Computed values

Formula, Symmetry, Case, Theory, Atomic volume [Å³ per atom], measured
Ti2TcGa, P4/mmm, -, r²SCAN, 15, -
Ca5Fe3O10, P4/mmm, -, r²SCAN, 12, -
Ni3Fe3O8, Imm2, -, r2SCAN+U, 10, -
Ta3Ru2IrB3, Pmma, -, GGA-PBE, 12, -
ScAlF6, Fm-3m, -, PBE0, 14, -
BaMg4GeSb2, R-3m, -, HSEsol, 28, -
TiV2S4, C2/m, -, GGA-PBEsol, 15, -
rock-salt SiC, -, -, GGA-PBE, 8, SiC (R3m): volume 10.33 Å³/atom (diffraction)
BeTa4N5, R3m, -, r²SCAN, 10, -
Lu2BiO3F3, Imm2, -, HSE, 14, -
PbMn2ZrO6, Pmc2_1, -, r2SCAN+rVV10, 11, -
Zr2Pt, Pnma, no spin, r²SCAN, 21, -
LiPd4Zn3, P4/mmm, no spin, r²SCAN, 14, -
PbGe4O9, C2, -, r²SCAN, 13, volume 12.59 Å³/atom (diffraction)
Zr2Cr3Ni, P6_3/mmc, no spin, r2SCAN+rVV10, 14, -
PaRhP, P6_3/mmc, -, r2SCAN+rVV10, 18, -